## gamma-N$_4$Si$_3$ in Fd-3m, r2SCAN-optimized structure
an optimally tuned hybrid results
calculated band gap E$_g$: 5.41 eV
observed: band gap = 4.8 eV (c (cubic))

## α-GeTe
r2SCAN+rVV10, corrected for spin-orbit coupling results
calculated band gap E$_g$: 0.43 eV
observed: optical gap = 0.8 eV (crystalline, approximate absorption edge, probably Burstein-shifted above the true gap)

## CaNb$_2$O$_6$ in Pbcn
BLYP results
calculated band gap E$_g$: 3.70 eV

## Hg7InS6Cl5 in P-1
optB88-vdW results
calculated band gap E$_g$: 1.37 eV
observed: Hg7InS6Cl5 (triclinic): band gap = 2.54 eV

## zinc-blende AlAs in F-43m, r2SCAN-optimized structure
DD-r2SCANH with spin-orbit coupling results
calculated band gap E$_g$: 2.26 eV
observed: band gap = 2.16 eV (298 K)

## EuF$_2$ in Fm-3m
hybrid DFT (HSE06) results
calculated band gap E$_g$: 2.59 eV

## Sr2ZnSn2OS6 in P-421m
HSE06+D3 results
calculated band gap E$_g$: 3.24 eV
observed: band gap = 3.52 eV

## BBi$_3$O$_9$Te in P6$_3$
LAK results
calculated band gap E$_g$: 3.49 eV